Formula  Space group  System  Method  Remark  Result  lab value
ordered Sc0.25Al0.75N  No. 156  -  r2SCAN  -  calculated widest DOS gap near the Fermi level EF 3.182 eV; calculated E_gap (HOMO-LUMO) 3.182 eV  -
Ge-III  -  -  GFN1-xTB (tight binding)  -  calculated widest DOS gap near the Fermi level EF 0.531 eV; calculated E_gap (HOMO-LUMO) 0.531 eV  -
open-framework Si (Si24)  Cmcm  -  TPSSh  -  calculated widest DOS gap near the Fermi level EF 0.986 eV; calculated E_gap (HOMO-LUMO) 0.986 eV  band gap = 1.29 eV (powder, optical absorption edge)
ordered MgSn0.5Si0.5N2  No. 121  P replacing N (P_{N}), doped with 25% phosphorus  HSE06  -  calculated widest DOS gap near the Fermi level EF 1.035 eV; calculated E_gap (HOMO-LUMO) 1.035 eV  -
ilmenite SnCdO3  -  -  DD-RSH-CAM  -  calculated widest DOS gap near the Fermi level EF 4.022 eV; calculated E_gap (HOMO-LUMO) 4.022 eV  band gap = 3.07 eV (ilmenite)
In2GaAl3Sb6  Pmm2  neutral Ga-on-In antisite, 48-atom cell  HSE06  -  calculated widest DOS gap near the Fermi level EF 1.094 eV; calculated E_gap (HOMO-LUMO) 1.094 eV  -
zinc-blende AlAs  F-43m  Sn substituting for Al, 12.5% Sn  MS2  -  calculated widest DOS gap near the Fermi level EF 0.954 eV; calculated E_gap (HOMO-LUMO) 0.000 eV  undoped AlAs (cubic, F-43m): band gap = 2.16 eV (indirect)
double perovskite CdBa2TeO6  -  neutral vacancy on the O sublattice (V_{O}), 30 atoms per supercell  PBE0  doubtful  calculated widest DOS gap near the Fermi level EF 1.214 eV  undoped CdBa2TeO6 (I4/m): band gap = 3.3 eV (powder, diffuse reflectance)